First-principles data

HSE06 run on LiCrS2 in C2/m, #12, +1.6% biaxial strain in the (001) plane finished: magnetization M = 0.00 Bohr magnetons per atom
revTPSS run on manganochromite (MnCr2O4) finished: magnetization M = 0.15 Bohr magnetons per atom [lab value: saturation moment per atom 0.171 μB (spinel)]
LDA run on TiVO4 in Pc, +1.5% biaxial strain in the (001) plane finished: magnetization M = 0.16 Bohr magnetons per atom
rev-vdW-DF2 run on CdI2-type FeBr2 in P-3m1, #164, +2% uniaxial strain along [11-20], other dimensions held finished: magnetization M = 1.33 Bohr magnetons per atom [lab value: unstrained FeBr2 (P-3m1): saturation moment per atom 1.416 μB (in a saturating field, 4.2 K, magnetization above the metamagnetic transition at 3.15 T)]